| crystal | symmetry | system | experiment | theory | remark | result |
|---|---|---|---|---|---|---|
| Ti2InC MAX phase | - | -2.25% [0001] uniaxial strain, lateral dimensions fixed | - | DFT (LDA) | - | DOS within ~0.2 eV of EF 0.304 states/eV per atom; E_strained − E_unstrained 6.886 meV/atom; uniaxial tensile stress (negative in compression) -6.737 GPa |
| orthorhombic SnZn3Se2Te2 | Amm2 | - | - | PET-OMAD-S (machine-learned potential) | - | volume 26.7 Å³/atom |
| hexagonal VB2 | - | - | - | SevenNet-l3i5 (machine-learned potential) | - | frequency of the lowest Γ-point optical mode (negative values denote imaginary frequencies) 313.8 cm⁻¹ |
| Hf2RuN3 | Immm | - | - | r2SCAN+rVV10 | - | DOS within ~0.2 eV of EF 0.224 states/eV per atom |
| orthorhombic Mg3Au2Zn | Cmmm | - | - | PET-OMat-S (machine-learned potential) | without LO-TO splitting | highest-frequency Γ mode without LO–TO splitting 255 cm⁻¹ |
| TaRh2B4 | Immm | +0.75% uniaxial strain along [001] | - | SevenNet-0 (machine-learned potential) | doubtful: it relaxed to a cell whose proportions differ from the given one's by over 8% | frequency of the lowest Γ-point optical mode (negative values denote imaginary frequencies) -158.1 cm⁻¹ |
| tetragonal PtPd2Au | P4/mmm | at the lattice parameters of PtPd2Cu | - | DFT-r2SCAN | - | ρ0λ within the basal plane 5.641 10⁻¹⁶ Ω m²; ρλ along the c-axis 5.893 10⁻¹⁶ Ω m² |
| Sc4InN5 | I4/m | - | - | DFT-PBEsol | - | enthalpy of formation -1.62 eV atom⁻¹ |
| orthorhombic Ge | Cmcm | - | - | Tersoff (force field) | - | highest phonon frequency at q = 0 for the cell used in the calculation 329.9 cm⁻¹ |
| tetragonal TaAsO5 | P4/n | - | - | r2SCAN+D3(BJ)-ATM | - | calculated band gap 4.14 eV |
| rhombohedral Mo2SSe2Te | R3m | - | - | r2SCAN+D3(BJ)-ATM | - | orientationally averaged effective hole mass (harmonic average) 0.982 m_0 |
| rhombohedral CdPtH6 | R-3 | - | - | DFT-PBEsol | without LO-TO splitting | highest-frequency Γ mode without LO–TO splitting 2103 cm⁻¹ |
| monoclinic Sb2Se2BrCl | Pm | - | - | rev-vdW-DF2 | - | calculated band gap 0.81 eV |
| orthorhombic Rb2SICl3Br2 | Fmm2 | at the lattice parameters of Cs2SICl3Br2 | - | DFT-PBEsol | - | calculated band gap 1.27 eV |
| tetragonal K2CaCdSb2 | P-4m2 | - | - | DFT-HSE06 | - | calculated band gap 1.33 eV |
| tetragonal MoTi4C5 | I4/m | - | - | DFT-HSE06 | doubtful: it includes the strain energy of another functional's geometry | enthalpy of formation -0.86 eV atom⁻¹ |
| tetragonal BaAg2Se2 | I4/mmm | - | - | WC | - | enthalpy of formation -0.87 eV atom⁻¹ |
| tetragonal Zr4CdAg | P4/mmm | - | - | rMS-RPBEl | - | enthalpy of formation -0.14 eV atom⁻¹ |
| BaO2 | Cmcm | -1.2% uniaxial strain along [010] | unstrained BaO2 (I4/mmm): volume = 16.52 Å³/atom (diffraction) | GAM | doubtful: it relaxed to a cell whose proportions differ from the given one's by over 8% | volume 21.6 Å³/atom |
| cubic Sc3FeO | Pm-3m | - | - | DFT-r2SCAN | - | magnetic moment 0.23 μB/atom |
| NaMg2InSeS3 | Cm | - | - | PBEsol+SOC | doubtful: it includes the strain energy of another functional's geometry | enthalpy of formation -1.08 eV atom⁻¹ |
| LaGe5 | Immm | +0.75% biaxial strain in the (100) plane | LaGe5 (Immm): a = 4.029, b = 6.307, c = 9.978 Å (single crystal, single-crystal X-ray diffraction, on the paper's own axes) | DFT-r2SCAN | - | cell length a 3.962 Å; b-axis length 6.380 Å; c lattice constant 10.15 Å; density 6.497 g/cm^3; nearest-neighbor distance averaged over all atoms 2.697 Å; shortest La–neighbor distance in the first coordination shell 3.190 Å |
| trigonal HfZrPtS6 | P3m1 | (0001)-plane biaxial strain: +1.5% | - | rVV10 | - | frequency of the lowest Γ-point optical mode (negative values denote imaginary frequencies) 23.28 cm⁻¹ |
| Al4SbAs3 | Pm-3m | - | - | DFT-PBEsol | - | DOS within ~0.4 eV of EF 0.416 states/eV per atom; shear modulus (VRH average) 19.09 GPa; E_Hill 53.11 GPa; highest phonon frequency at q = 0 for the cell used in the calculation 310.1 cm⁻¹; Hill-averaged Poisson ratio 0.391; aggregate compressional wave velocity VP 4.689 km s⁻¹ |
| tetragonal TaVGe | P4/nmm | - | - | PBEsol+DMFT | - | calculated band gap 0.00 eV |
| tetragonal Hf2Pt2TlSb | I-42d | - | - | DFT-r2SCAN | - | density 13.79 g/cm^3; nearest-neighbor distance averaged over all atoms 2.740 Å; cell length a 6.363 Å; c lattice constant 12.76 Å; average nearest-neighbor distance at the 4-coordinate Tl site 2.808 Å |
| tetragonal EuAgSF | P4/nmm | - | - | DFT-PBEsol | - | elastic stiffness c13 54.18 GPa; elastic stiffness c33 96.39 GPa; elastic stiffness c44 27.79 GPa; maximum site-projected spin moment 6.676 μB; Hill-averaged Poisson ratio 0.317; aggregate compressional wave velocity VP 3.946 km s⁻¹ |
| N | P63/mmc | at 1 GPa | N2 (Pa-3): optical gap = 8.5 eV (film, 6 K, VUV absorption) | AK13 | - | calculated minimum vertical band gap 7.988 eV |
| rhombohedral CsK2BiF6 | R3 | - | - | r2SCAN+D3(BJ)-ATM | - | enthalpy of formation -2.86 eV atom⁻¹ |
| orthorhombic Ta2O5 | Pmmn | (100)-plane biaxial strain: -0.8% | unstrained Ta2O5 (phase not stated): refractive index = 2.24 (single crystal, at 514.5 nm) | HSE06+BSE | - | BSE refractive index at 589 nm 2.326 |
| monoclinic Cu2ZnSiS3Se | Cm | - | - | DFT-r2SCAN | - | electron effective mass m* 0.21 m_0 |
| cubic Hf2RuRh | Fm-3m | - | - | SevenNet-l3i5 (machine-learned potential) | - | enthalpy of formation -0.85 eV atom⁻¹ |